DFT (r2SCAN) gives NaSi2N3 in Cmc21 a volume of 10.5 Å³/atom. When it is measured, the volume is 10.59 Å³/atom (293 K, diffraction).
DFT-PBE predicts that SnNbS2 in P63/mmc, #194 has a formation energy of -0.90 eV per atom.
r²SCAN+D4 gives B4H4S6 in P1 a volume of 17.7 Å³/atom.
DFT-PBE gives Eu2CoGa7 in Amm2, #38 a calculated energy gap of 0.00 eV.
DFT-PBE gives SiC in P-6m2, #187 a ρ of 1.55 g cm⁻³, a formation energy with respect to competing phases of 503 meV atom⁻¹ and a cohesive energy Ec of 5.91 eV per atom. When SiC (hexagonal, P63mc) is measured, the density is 3.21 g/cm³ (293 K). When SiC (phase not stated) is measured, the cohesive energy is 6.15 eV per atom.
r²SCAN+U predicts that CoGeO3 in Fddd has a formation energy of -1.62 eV per atom.
DFT-PBE predicts that SmOBr in P4/nmm, #129 has a volume of 24.2 Å³/atom. As measured, it has a volume of 20.50 Å³/atom (diffraction).
DFT (r2SCAN) predicts that ThAuSi in P-6m2, #187 has a calculated energy gap of 0.00 eV.